Simulation summary

C6H6In2F2O4 (P-1), at 1 GPa | AK13 | electron effective mass m* 1.49 m₀
Ti<sub>3</sub>Ru (P4/mmm, No. 123) | WC | density of states N(E) averaged over approximately E<sub>F</sub> ± 0.2 eV 1.283 states/eV per atom | average band velocity magnitude at E<sub>F</sub> 2.721 10⁵ m/s
Lu2AlNbO7 (Cm) | LAK | formation energy -3.5 eV/atom
CoAu<sub>2</sub>In<sub>2</sub> (P-3m1, No. 164) | LDA (VWN) | density of states N(E) averaged over approximately E<sub>F</sub> ± 0.2 eV 1.262 states/eV per atom | spin polarization near the Fermi level -75.62 % | largest atomic spin magnetic moment 1.650 Bohr magnetons
FeMg6Ge2 (P-62m) | r²SCAN | mean atomic volume 19 Å³/atom
C14H9I (Pnma) | PET-OMAD-S+D3(BJ) (machine-learned potential) (remark: without LO-TO splitting) | highest phonon wavenumber at q = 0 (without LO–TO splitting) 3090 cm^-1
WC<sub>2</sub> (R-3m, No. 166) | HSE06 | density of states N(E) averaged over approximately E<sub>F</sub> ± 0.2 eV 0.219 states/eV per atom | average band velocity magnitude at E<sub>F</sub> 10.79 10⁵ m/s | G<sub>VRH</sub> 180.4 GPa | VRH-averaged elastic modulus E 472.8 GPa | second-order elastic constant C<sub>11</sub> 837.0 GPa | second-order elastic constant C<sub>12</sub> 165.2 GPa
Mg<sub>3</sub>Y<sub>4</sub>Ag (P4/mmm, No. 123) | PET-MAD-S 1.6 (machine-learned potential) | lowest zone-centre optic mode frequency (negative when imaginary) 59.39 cm^-1
CaCu<sub>4</sub>In<sub>2</sub>Sn (R-3m, No. 166), at the lattice parameters of CaPd<sub>4</sub>In<sub>2</sub>Sn | SOGGA | density of states N(E) averaged over approximately E<sub>F</sub> ± 0.2 eV 0.425 states/eV per atom
Li<sub>2</sub>Ta<sub>2</sub>SeTe<sub>3</sub> (P3m1, No. 156), under an applied pressure of 4 GPa | r²SCAN0 | calculated direct gap E<sub>g</sub>,dir 2.016 eV
tetragonal tungsten trioxide (P4/ncc, No. 130), +0.75% uniaxial deformation along [001] | HSE06 | calculated direct gap E<sub>g</sub>,dir 2.201 eV | 50th-percentile optical transition energy 5.921 eV [observed: unstrained WO3 (P21/c): smallest direct gap 3.5 eV (direct optical gap, photoelectrochemical)]
In2Ga5P7 (R3m), +1.5% uniaxial strain along [0001] | r²SCAN | mean atomic volume 22 Å³/atom
Rh2Cu7 (Fmmm), on the lattice of Rh2Pt7 | HSE06 | calculated bandgap 0.0 eV
AuFeClBr<sub>3</sub> (P1, No. 1) | rev-vdW-DF2 | formation energy -0.5 eV/atom
Fe<sub>2</sub>RhCo<sub>2</sub>NiGa<sub>2</sub> (P-4m2, No. 115) | r²SCAN | second-order elastic constant C<sub>13</sub> 158.6 GPa | second-order elastic constant C<sub>33</sub> 256.2 GPa | second-order elastic constant C<sub>44</sub> 135.6 GPa | largest atomic spin magnetic moment 3.214 Bohr magnetons | VRH Poisson's ratio 0.297 | aggregate compressional wave velocity V<sub>P</sub> 5.871 km/s
ordered HfSe<sub>0.75</sub>Te<sub>1.25</sub>, 2D form | r²SCAN | mean nearest-neighbour distance 2.757 Å | distance between the outermost atomic planes 3.641 Å | a-axis length 3.916 Å | unit cell dimension b 13.55 Å | mean bond length between the Hf site and its 6 nearest neighbours 2.807 Å
PdTl<sub>2</sub>F<sub>6</sub> (P-3m1, No. 164) | PBEsol | second-order elastic constant C<sub>33</sub> 36.58 GPa | second-order elastic constant C<sub>44</sub> 8.32 GPa | VRH Poisson's ratio 0.348 | aggregate compressional wave velocity V<sub>P</sub> 2.435 km/s | polycrystalline transverse sound velocity 1.174 km/s | elastic-constant Debye temperature T<sub>D</sub> 157.2 K
NiAs-type MgS (P63/mmc) | PBEsol | G<sub>VRH</sub> 46.38 GPa | VRH-averaged elastic modulus E 116.2 GPa | relative total energy (P63mc phase taken as zero) -49.88 meV atom⁻¹ | VRH Poisson's ratio 0.253 | aggregate compressional wave velocity V<sub>P</sub> 7.227 km/s
AlLu<sub>2</sub>TaO<sub>7</sub> (Cmcm, No. 63) | PBEsol | formation energy -3.0 eV/atom
HfZrGe<sub>2</sub>O<sub>8</sub> (Pm, No. 6) | HSE06 | calculated bandgap 5.6 eV
Ta<sub>2</sub>Sn<sub>2</sub>S<sub>7</sub>Se (P3m1, No. 156), shear strain of +4.5% between the [11-20] and [1-100] directions | optB88-vdW | density of states N(E) averaged over approximately E<sub>F</sub> ± 0.4 eV 0.317 states/eV per atom
Y5ScNi2Zn4 (C2/m), +2% biaxial strain in the (001) plane | r²SCAN | calculated bandgap 0.0 eV
BaHf<sub>4</sub>O<sub>9</sub> (Pmmn, No. 59) | PBEsol (remark: doubtful: two programs disagree under PBEsol) | formation energy -3.5 eV/atom
AuMnO<sub>2</sub> (R-3m, No. 166) | r²SCAN (remark: doubtful) | cell length c 18.26 Å
C<sub>10</sub>H<sub>2</sub>F<sub>4</sub>O<sub>2</sub>S (P-1, No. 2) | r²SCAN+D4 | calculated bandgap 3.2 eV
SrCuSF (P4/nmm) | evGW@r²SCAN | calculated bandgap 3.3 eV [observed: band gap 3.1 eV]
LiAgSr<sub>2</sub>Te<sub>2</sub>F<sub>2</sub> (P-4m2, No. 115) | LMBJ | electron effective mass m* 0.36 m₀
Y<sub>2</sub>CoIr<sub>2</sub>Ni (C2/m, No. 12) | PBEsol | formation energy -0.6 eV/atom
Sn<sub>2</sub>Si<sub>11</sub>C (Imm2, No. 44) | HSE06 | density of states N(E) averaged over approximately E<sub>F</sub> ± 0.4 eV 0.063 states/eV per atom
Ba2AuP (R3m) | LC-ωPBE+SOC (remark: without LO-TO splitting) | highest phonon wavenumber at q = 0 (without LO–TO splitting) 211 cm^-1
NbV<sub>2</sub>C<sub>2</sub> (R-3m, No. 166) | RPA@r²SCAN | formation energy -0.6 eV/atom
Cu<sub>2</sub>CdSiTe<sub>4</sub> (Ama2, No. 40) | HSE06 | optical absorption threshold at 10 per micron 2.033 eV | R at 589 nm 30.18 % | 589 nm refractive index 3.336 | extinction coefficient at 589 nm 0.559 | 193 nm refractive index 1.890 | extinction coefficient at 193 nm 2.032